First-principles data

Hg7O6Cl2 (space group C2)
functional: r2SCAN+D4
volume: 19 Å³ per atom

hexagonal MoTeSe (space group #187)
functional: r2SCAN+rVV10
volume: 23 Å³ per atom

triclinic AlSiO2(PO4) (space group #1)
functional: r²SCAN
volume: 13 Å³ per atom

rhombohedral barium metatitanate (space group #166)
functional: r²SCAN
volume: 13 Å³ per atom
observed: BaTiO3 (R3m): volume = 12.83 Å³/atom (diffraction)

tetragonal K5AuSn4 (space group #82)
functional: r²SCAN
volume: 40 Å³ per atom

rhombohedral lutetium sesquioxide (space group #167), NM calculation
functional: r2SCAN+U
volume: 14 Å³ per atom
observed: Lu2O3 (I213): volume = 14.02 Å³/atom (diffraction)

tetragonal La2YBC3 (space group #123)
functional: r²SCAN
volume: 17 Å³ per atom

triclinic (POBr3)2(Br2) (space group #2)
functional: r2SCAN+D4
volume: 31 Å³ per atom

beta-strontium monouranate
functional: r²SCAN
volume: 15 Å³ per atom

orthorhombic diboron trioxide (space group #42)
functional: r²SCAN
volume: 10 Å³ per atom
observed: B2O3 (P3121): volume = 9.05 Å³/atom (diffraction)

CuNi2O3 (space group Immm)
functional: r2SCAN+U
volume: 9 Å³ per atom

CaMgCu2As2 (space group R-3m)
functional: r²SCAN
volume: 19 Å³ per atom

orthorhombic Rb2NaLaP2 (space group #72)
functional: r²SCAN
volume: 34 Å³ per atom

orthorhombic La2Fe2S5 (space group #36)
functional: r²SCAN
volume: 21 Å³ per atom
observed: volume = 20.85 Å³/atom (diffraction)

trigonal Cu3Mn4F14 (space group #143)
functional: r²SCAN
volume: 12 Å³ per atom

tetragonal Pb2Os(CN)4 (space group #139)
functional: r²SCAN
volume: 22 Å³ per atom